First-principles data

formula, symmetry, system, expt., method, remark, result
calcium-ferrite-type CaCo2O4, -, under uniaxial strain of +0.5% in the [100] direction, "CaCo2O4 (Pnma): a = 8.789, b = 2.901, c = 10.282 Å (powder X-ray diffraction, on the paper's own axes)", DFT-r2SCAN, -, unit cell dimension a 8.824 Å; unit cell dimension b 2.904 Å; lattice constant c 10.25 Å; crystal density 5.615 g/cm3; average nearest-neighbour interatomic distance 1.971 Å; shortest bond length from Ca to its first coordination sphere 2.324 Å
Heusler LiRhGa2, -, -, -, DFT (LDA), -, incompressibility 129 GPa
Ba2InBi, Amm2, +1.2% [100]/[001] shear strain, -, WC, -, density of states within about 0.2 eV of the Fermi energy 0.527 states/eV per atom; ⟨vF⟩ 3.671 10⁵ m/s; energy relative to the unstrained structure 0.150 meV atom⁻¹; shearing stress (τ) 0.099 GPa
NbSiC2, P3m1, under biaxial strain of -1.6% in the (0001) plane, -, DFT-PBE, -, unit cell dimension a 3.166 Å; lattice constant c 11.13 Å; crystal density 4.983 g/cm3; average nearest-neighbour interatomic distance 1.962 Å; shortest bond length from C to its first coordination sphere 1.912 Å; maximum first-shell bond length around carbon 2.083 Å
Ni5Au3, I4/mmm, -, -, SevenNet-0 (machine-learned potential), -, formation energy from the elements 0.14 eV atom⁻¹
BiMn2VO7, Cm, under biaxial strain of +2% in the (001) plane, -, DFT-PBE, doubtful, hole effective mass (harmonic mean over directions) 1.425 m_0
Ge4S2SeTe, Pm, -, -, DFT (LDA), -, lowest q = 0 optical phonon frequency ν_opt (minus sign if imaginary) 39.08 1/cm
Mn2AuZn, P4/mmm, -, -, SevenNet-0 (machine-learned potential), not the ground state, elastic constant C11 83.59 GPa; elastic constant C12 83.32 GPa; elastic constant C13 87.13 GPa; elastic constant C33 134.3 GPa; elastic constant C44 51.09 GPa
HfTiNbN3, I4mm, -, -, DFT-PBE, doubtful, Drude plasma energy ħω_p along the c axis 2.120 eV; ρ0λ along c 57.49 10⁻¹⁶ Ω m²
Cd2Bi2O7, C2/m, -, -, DFT-PBE, -, incompressibility 59 GPa
NiRhCo2, R-3m, -, -, MACE-MPA-0 (machine-learned potential), -, formation energy from the elements 0.08 eV atom⁻¹
RuCoPdSi6, Imm2, -, -, DFT-PBE, -, volume per atom 14.5 Å^3/atom
GaAl2Sb3, Imm2, under uniaxial strain of +2% in the [010] direction, -, HSE06@PBE, -, calculated bandgap energy 1.17 eV
Tm2CrB2, Pnma, -, -, DFT-PBE, -, volume per atom 17.4 Å^3/atom
C (carbon), -, two-dimensional (2D) nanosheet, -, TPSS, -, work function φ 4.14 eV
Fe2CoNiB4, Pm, +1% biaxial strain in the (001) plane, -, PET-OMat-S (machine-learned potential), -, energy relative to the unstrained structure 2.037 meV atom⁻¹; mean in-plane stress (negative in compression) 4.085 GPa